Computed values

| crystal | space group | experimental value | theory | atomic volume [Å³/atom] |
|---|---|---|---|---|
| defect chalcopyrite Ga2ZnSe4 | I-4, No. 82 | - | RPBE | 26.4 |
| gray As | R-3m | volume = 21.52 Å³/atom (299 K, diffraction) | DFT (PBE) | 22.7 |
| SnTl2S3 | C2/m, No. 12 | volume = 27.15 Å³/atom (diffraction) | r²SCAN+rVV10 | 27.1 |
| NiSc | Pm-3m, No. 221 | volume = 15.94 Å³/atom (diffraction) | PET-OMat (a learned potential that was trained on PBE), at its own relaxed structure and not DFT's | 15.8 |
| orthorhombic ZnSiN2 | - | - | r2SCAN meta-GGA | 10.3 |
| Ir2EuSi2 | I4/mmm, No. 139 | volume = 16.78 Å³/atom (diffraction) | PBE0 | 17.2 |
| PtCaO3 | Cmcm, No. 63 | volume = 11.40 Å³/atom (diffraction) | DFT-LDA | 10.9 |
| W5Si3-type Cr5Si3 | - | volume = 12.18 Å³/atom (diffraction) | PET-OMATPES (a learned potential that was trained on r²SCAN), at its own relaxed structure and not DFT's | 11.5 |
| AuBe5-type ZrNi5 | F-43m | - | HSE06 hybrid DFT | 12.4 |
| B3 AlP | - | - | HSE06+D3 | 19.9 |
| Al | - | volume = 16.41 Å³/atom (diffraction) | PBE+D3 | 15.8 |
| PbF2 | Fm-3m, No. 225 | volume = 17.46 Å³/atom (diffraction) | revPBE+D3 | 18.0 |
| KTP-type RbTiO5P | - | volume = 13.91 Å³/atom (293 K, diffraction) | r²SCAN+D3 | 13.8 |
| orthorhombic K3SbS4 | - | volume = 29.12 Å³/atom (diffraction) | HSE06 hybrid DFT | 30.2 |
| NbBr5 | P-1, No. 2 | volume = 30.28 Å³/atom (215 K, diffraction) | r²SCAN+D3 | 31.1 |
| Al2Co3Si3O12 | Ia-3d, No. 230 | volume = 9.40 Å³/atom (diffraction) | DFT (PBE) | 9.6 |
| orthorhombic WTe2 | - | - | HSE06 hybrid DFT | 28.7 |
| delafossite CuInO2 | R-3m | volume = 13.60 Å³/atom (diffraction) | rev-vdW-DF2 | 13.9 |
| antifluorite Na2Se | Fm-3m | volume = 26.31 Å³/atom (diffraction) | DFT (PBEsol) | 25.9 |
| Na2Mg(CO3)2 | R-3 | volume = 10.52 Å³/atom (diffraction) | r2SCAN meta-GGA | 10.4 |
| ilmenite TiFeO3 | - | volume = 10.53 Å³/atom (diffraction) | r²SCAN+rVV10 | 10.2 |
| A15 PbNb3 | - | volume = 18.96 Å³/atom (diffraction) | r²SCAN+rVV10 | 19.0 |
| LuCd4O10B3 | Cm, No. 8 | volume = 11.77 Å³/atom (293 K, diffraction) | MS2 | 11.7 |
| perovskite ZnKF3 | - | volume = 13.29 Å³/atom (diffraction) | r²SCAN+rVV10 | 13.1 |
| EuK2SiSe5 | P2_1/c, No. 14 | volume = 28.44 Å³/atom (171 K, diffraction) | revPBE | 31.4 |
| Ni2B | I4/mcm, No. 140 | volume = 8.82 Å³/atom (diffraction) | revTPSS | 8.5 |
| alpha-Zn2SiO4 | - | volume = 12.52 Å³/atom (diffraction) | DFT (PBEsol) | 12.4 |
| LaNiC2 | Amm2 | - | AM05 | 13.5 |
| MoVO5 | P4/n, No. 85 | volume = 13.30 Å³/atom (diffraction) | MS2 | 13.6 |
| orthorhombic MoO3 | - | volume = 12.69 Å³/atom (diffraction) | r²SCANh | 13.0 |
| Ga2Sn2S5 | Pna21 | volume = 23.33 Å³/atom (diffraction) | HSE06+D3 | 22.4 |
| D88 Zr5Si3 | - | volume = 18.71 Å³/atom (diffraction) | HSE06 hybrid DFT | 19.1 |